DFT results

crystal & symmetry & case & expt. & method & remark & result \\
\hline
hafnium niobium selenide HfNb2Se6 & - & Sb_Nb in a sheet, 1 in every 6 substituted & - & r²SCAN+SOC & - & vacuum work function 5.34 eV \\
RbNaMgO2 & - & (001) film, about 9 Å thick (on the ordered crystal's own axes), with Tl for the outermost Rb & - & DFT-r2SCAN & - & electron affinity 1.84 eV \\
orthorhombic lithium magnesium indium oxide LiMgInO3 & Imm2, no. 44 & - & - & DFT-PBEsol & - & formation enthalpy -2.14 eV atom⁻¹ \\
cubic Hf4Zr4Mo3WIr4 & P-43m, no. 215 & - & - & DFT-PBEsol & - & formation enthalpy -0.53 eV atom⁻¹ \\
hR24-tungsten triboride & - & vanadium replacing W, x_V = 25% & - & DFT-r2SCAN & - & cell parameter a 5.178 Å; cell length c 9.284 Å; average nearest-neighbor distance at the 12-coordinate dopant site 2.296 Å; relative change in volume per atom -1.720 % \\
monoclinic Hf4RhPd3 intermetallic & Pm, no. 6 & Zn_Pd (site 2 of 3), 1 in every 12 substituted & - & r²SCAN+rVV10 & doubtful: it includes the strain energy of another functional's geometry & substitution energy E_sub 1.15 eV \\
Al3P2Sb & I-4m2 & Si substituting for Al (next to 2 P and 2 Sb), 1 in 15 & - & DFT-HSE06 & doubtful: it includes the strain energy of another functional's geometry & substitution energy E_sub 2.03 eV \\
tetragonal Pt4In intermetallic & I4/m, no. 87 & (100) surface, 6.3 Å slab & - & HISS & - & vacuum work function 4.98 eV \\
Pt2Si & I4/mmm & - & - & DFT-PBEsol & - & incompressibility 231 GPa \\
tetragonal magnesium cadmium zinc oxide Mg2CdZn2O5 & I-4m2, no. 119 & Y_Mg, 1 in every 10 substituted & - & DFT-HSE06 & doubtful: it includes the strain energy of another functional's geometry & substitution energy E_sub -1.22 eV \\
hexagonal Ag6InSn intermetallic & P-6m2, no. 187 & Sn_i⁰, 24-atom simulation cell, with respect to the elemental phases & - & DFT-PBEsol & doubtful & formation enthalpy 3.00 eV \\
orthorhombic AgZn2BO4 & I222, no. 23 & - & - & DFT-HSE06 & - & calculated band gap 2.14 eV \\
tetragonal gadolinium gold silicide GdAu2Si2(100) slab & I4/mmm, no. 139 & 6.3 Å slab & - & DFT-r2SCAN & - & net magnetic moment μ 1.50 μ_B/atom \\
CoPdZn6 & P4/mmm & - & - & DFT-HSE06 & - & electronic DOS in a window of about ±0.4 eV centered on the Fermi energy 0.337 states/eV per atom \\
CaCu2O4 & Pmna & Cd substituting for Cu, 1 in 8 & - & PET-OMat-S (machine-learned potential) & - & substitution energy E_sub 0.70 eV \\
PoBiBr & P3m1 & sheet, 2 layers & - & DFT (LDA) & - & calculated band gap 0.46 eV \\
monoclinic zirconium tantalum selenide Zr3TaSe8 & C2/m, no. 12 & nanosheet, 2L & - & r²SCAN+D3(BJ) & - & vacuum work function 5.14 eV \\
monoclinic Ga5P4Sb & Cm, no. 8 & - & - & DFT-HSE06 & - & calculated band gap 1.48 eV \\
BaCuSn2 & Cmcm & (001) surface, 6.9 Å film & - & DFT-r2SCAN & - & average nearest-neighbor distance 2.876 Å; geometric slab thickness excluding atomic radii 5.054 Å; shortest interatomic distance d_min 2.630 Å \\
tetragonal U2Pt2In intermetallic & P42/mnm, no. 136 & - & band gap 0 eV (metallic, no gap) & DFT-PBEsol & - & calculated band gap 0.00 eV \\
InGa2AlAs4 & Pmm2 & neutral As-on-In antisite, 32-atom cell & - & DFT-HSE06 & - & calculated largest energy gap near the Fermi level 0.481 eV; calculated highest occupied to lowest unoccupied eigenvalue gap 0.481 eV \\
tetragonal HfCu4Zn4 intermetallic & I4/mmm, no. 139 & (100) surface, 8.4 Å slab & - & r²SCAN+SOC & - & vacuum work function 4.55 eV \\
monoclinic HfZrSe2Te2 & Pm, no. 6 & Se_Te⁰ (site 1 of 4), 24 atoms per supercell & - & HSE06+D3(BJ) & - & electronic DOS in a window of about ±0.4 eV centered on the Fermi energy 0.079 states/eV per atom \\
HfTi3Pt6 & Amm2 & - & - & DFT-r2SCAN & - & mean separation ⟨d⟩ between titanium and its 14 closest neighbors 2.958 Å \\
D022 tantalum trialuminide & I4/mmm, no. 139 & Ir_Ta, 1 in every 9 substituted & - & DFT-PBEsol & - & substitution energy E_sub 0.10 eV \\
tetragonal Sc4ZrPd5 intermetallic & P4/mmm, no. 123 & (101) surface, 9.5 Å slab & - & DFT-PBEsol & - & electronic DOS in a window of about ±0.2 eV centered on the Fermi energy 0.813 states/eV per atom \\
tetragonal BaLaFeNbO6 & I-4, no. 82 & N_O (6-fold site), 1 in every 24 substituted & - & DFT-PBEsol & - & electronic DOS in a window of about ±0.4 eV centered on the Fermi energy 0.290 states/eV per atom; spin polarization ratio near the Fermi energy -94.02 %; net spin magnetic moment per cell 17 Bohr magnetons; largest local spin magnetic moment μ_spin 3.584 Bohr magnetons \\
tetragonal La5Ag2In intermetallic & I4/mcm, no. 140 & La_i⁰, 32-atom simulation cell, with respect to the elemental phases & - & DFT-HSE06 & doubtful: it includes the strain energy of another functional's geometry & formation enthalpy 1.35 eV \\
tetragonal cesium rhodium oxide Cs4RhO4 & I4/m, no. 87 & N_O, 1 in every 16 substituted & - & DFT (LDA) & not the ground state; doubtful: it includes the strain energy of another functional's geometry & substitution energy E_sub 3.45 eV \\
ScNi5 & P6/mmm & - & - & DFT-r2SCAN & - & electronic DOS in a window of about ±0.4 eV centered on the Fermi energy 0.888 states/eV per atom; spin polarization ratio near the Fermi energy -47.64 %; largest local spin magnetic moment μ_spin 0.478 Bohr magnetons \\
cubic Ti2WNi intermetallic & Fm-3m, no. 225 & Zr_Ti, 1 in every 16 substituted & - & DFT-HSE06 & - & electronic DOS in a window of about ±0.4 eV centered on the Fermi energy 0.416 states/eV per atom \\
monoclinic cesium bromide CsBr2 & C2/m, no. 12 & - & - & HSE06+BSE & - & binding energy E_b of the lowest-energy direct exciton 1.972 eV; lowest bright exciton energy 2.193 eV \\